Calculated properties

chromous chloride (CrCl2) (P21/c) was studied in r2SCAN+rVV10, where its theoretical VBM–CBM gap equals 1.22 eV. Sr2InO3Br (P4/nmm) was studied in r2SCAN+rVV10, where its theoretical VBM–CBM gap equals 2.82 eV. Within DFT (r2SCAN), ordered Ta0.5Nb0.5C (R-3m) is found to have a theoretical VBM–CBM gap of 0.00 eV. Within hybrid DFT (HSE06), SrThF6 (C2/m) is found to have a theoretical VBM–CBM gap of 8.95 eV. vacancy-ordered double perovskite cesium hexabromoplatinate (Fm-3m) was studied in hybrid DFT (HSE06), where its theoretical VBM–CBM gap equals 2.20 eV. Experimentally, it has an optical gap of 1.88 eV (powder). Li2Ge2O5 (Ccc2) was studied in hybrid DFT (HSE06), where its theoretical VBM–CBM gap equals 5.36 eV. Within hybrid DFT (HSE06), CrVO4-type TiPO4 (Cmcm) is found to have a theoretical VBM–CBM gap of 3.25 eV. Within PBE+U, CsMn2F6 (Imma) is found to have a theoretical VBM–CBM gap of 0.64 eV.